Calculated properties

* Ir2Ta2La (Fmmm): OFR2 theoretical band gap 0.0 eV
* BiBa3O (Pm-3m): HSE06 hybrid DFT theoretical band gap 0.0 eV
* YRuGa (P-6m2): DFT-LDA density of states within about 0.2 eV of the Fermi level 0.677 states/eV per atom, mean Fermi velocity 4.741 10⁵ m/s
* PdAu2Zn2 (R-3m), -1.5% biaxial strain in the (0001) plane, other dimensions held: r²SCAN+D3(BJ) density of states within about 0.2 eV of the Fermi level 0.194 states/eV per atom, energy relative to the unstrained cell 8.830 meV/atom, mean in-plane stress, positive in tension -6.449 GPa
* Al3GaP2As2 (Pmm2): r²SCAN50 theoretical smallest direct gap 4.186 eV
* Cu3InO2 (R-3m), at p = 15 GPa: DFT (PBEsol) (remark: doubtful) lattice constant c 9.585 Å, shortest distance from O to its first shell of neighbours 1.816 Å, longest distance from O to its first shell of neighbours 1.816 Å
* AlScYAg (F-43m), fixed MgYScAl cell: OFR2 density of states within about 0.2 eV of the Fermi level 0.720 states/eV per atom, mean Fermi velocity 3.090 10⁵ m/s
* K3H2Br (P-3m1): rSCAN (remark: doubtful) hole mass (harmonic mean over directions) 4.556 m_e
* Nb2Ta2GeSi (P4mm): SevenNet-0 (machine-learned potential) volume 17 Å³/atom
* SeTe2 (P1): r²SCAN+D3(BJ) (remark: doubtful: the cells may differ in a second way, such as a distortion that only some of them made, so their differences needn't come from the stated change) lowest optical phonon at the zone centre (negative if imaginary) 45.91 cm⁻¹
* In2Cd4ZnS8 (I-4m2): r2SCAN meta-GGA hole mass (harmonic mean over directions) 0.508 m_e, highest zone-centre vibration of the computed cell 326.5 cm⁻¹, energy of mixing from Zn5In2S8 and Cd5In2S8 in the I-4m2 structure 5.498 meV/atom
* InAl2NP2 (I-4m2), -1.5% uniaxial strain along [001]: HSE06 hybrid DFT theoretical band gap 1.2 eV
* In2Ag2Se3S (Pm), +2% [010] uniaxial strain: r2SCAN meta-GGA density of states within about 0.2 eV of the Fermi level 0.038 states/eV per atom, energy relative to the unstrained cell 1.238 meV/atom, uniaxial stress, positive in tension 0.742 GPa
* Mg4RbSb3 (P4/mmm), at p = 4 GPa: PET-MAD-S 1.6+D3(BJ) (machine-learned potential) (remark: without LO-TO splitting) top optical phonon 303 cm-1
* GaAlN2 (P4/nmm), at 10 GPa: SCAN0 theoretical band gap 4.8 eV
* AlGa4InSb6 (P3m1): HISS+SOC theoretical band gap 0.6 eV
* AuAs (Cmcm): WC density of states within about 0.2 eV of the Fermi level 0.373 states/eV per atom, mean Fermi velocity 6.449 10⁵ m/s
* ordered GaAs0.5Sb0.5 (P3m1), +1.2% [11-20] uniaxial strain: r²SCAN+D3(BJ) volume 26 Å³/atom
* Ba2LaPt3Sn3 (R32): PET-MAD-S 1.6 (machine-learned potential) (remark: doubtful: the cell and its end members may not have kept one structure) energy of mixing from BaPtSn and LaPtSn in the P-6m2 structure 39.81 meV/atom
* SnCu (P6/mmm): TM density of states within about 0.2 eV of the Fermi level 0.388 states/eV per atom
* TiBaP2S8 (P-3): r2SCAN meta-GGA volume 22 Å³/atom
* Cu3CaSi (I4mm), fixed CaPt3Si cell: r2SCAN meta-GGA density of states within about 0.2 eV of the Fermi level 0.470 states/eV per atom, Drude plasma energy (mean over directions) 5.484 eV, Drude plasma energy (in the basal plane) 5.425 eV, Drude plasma energy (along c) 5.600 eV, resistivity times mean free path, ρλ (mean over directions) 11.26 10⁻¹⁶ Ω m², resistivity times mean free path, ρλ (in the basal plane) 10.99 10⁻¹⁶ Ω m²
* CuYSSe (Cmm2): r²SCAN+SOC volume 22 Å³/atom
* Ga2LaSr (Amm2): HSE06 hybrid DFT (remark: doubtful: it includes the strain energy of another functional's geometry) energy of formation -0.5 eV/atom
* 2-MnP4, +2% equibiaxial strain in (010): r2SCAN meta-GGA lowest optical phonon at the zone centre (negative if imaginary) 173.2 cm⁻¹
* TlAl2Ir3Mn3Ta3 (Imm2), -0.75% equibiaxial strain in (001): DFT (PBEsol) (remark: without LO-TO splitting) top optical phonon 329 cm-1
* Cu3PdPt2 (P4/mmm): DFT (PBEsol) energy of formation -0.1 eV/atom
* CSi7 (Cm): r²SCAN+SOC theoretical band gap 0.0 eV
* rocksalt CdS (Fm-3m), +3% equibiaxial strain in (111): r2SCAN meta-GGA energy relative to the unstrained cell 14.17 meV/atom, mean in-plane stress, positive in tension 3.827 GPa
* NiCoZrHf (Amm2): PET-OMat-S (machine-learned potential) shear modulus (Hill average) 36.08 GPa, Young's modulus (Hill average) 100.1 GPa, Poisson's ratio (Hill average) 0.387, longitudinal speed of sound in a polycrystal 4.441 km/s, transverse speed of sound in a polycrystal 1.907 km/s, elastic Debye temperature 253.5 K
* TiBaF6 (Fm-3m): DFT-LDA (remark: without LO-TO splitting) top optical phonon 665 cm-1
* GaFe3 (Immm), +1% [010] uniaxial strain: r2SCAN meta-GGA volume 12 Å³/atom; vs measured: unstrained GaFe3 (Pm-3m): volume = 12.45 Å³/atom (diffraction)